Simulation summary

formula & space group & system & theory & remark & result & observed \\
\hline
AuSbS2 & No. 8 & - & PET-MAD-S 1.6+D3(BJ) (machine-learned potential) & - & formation enthalpy -0.06 eV atom⁻¹ & - \\
RbSr2TaO5 & No. 71 & - & BLYP & doubtful & direction-averaged hole mass m_h (harmonic mean) 2.746 m₀ & - \\
Zn4SSe2Te & No. 38 & - & hybrid DFT (HSE06) & - & calculated VBM–CBM gap 1.67 eV & - \\
monoclinic ZnWO4 & - & +1% uniaxial strain along [010] & DFT-LDA & - & V/N 10.7 Å^3/atom & unstrained ZnWO4 (P2/c): volume = 11.07 Å³/atom (293 K, diffraction) \\
LT-TiPtGe & - & -1.6% biaxial strain in the (001) plane & DFT (r2SCAN) & - & V/N 17.3 Å^3/atom & - \\
Mg3ZnN & Pm-3m & - & SCAN & - & N(E) within ~0.2 eV of E_F 0.317 states/eV per atom & - \\
Mn2GaB6 & No. 166 & - & PET-OMat-S (machine-learned potential) & - & Hill shear modulus 86.68 GPa; Young's modulus (Voigt–Reuss–Hill average) 226.5 GPa; C11 449.4 GPa; C12 176.9 GPa; C13 83.00 GPa; C33 265.9 GPa & - \\
AgLaYAl & No. 216 & on the lattice of MgLaYAl & AM05 & - & N(E) within ~0.2 eV of E_F 1.062 states/eV per atom; average Fermi velocity 2.017 10⁵ m/s & - \\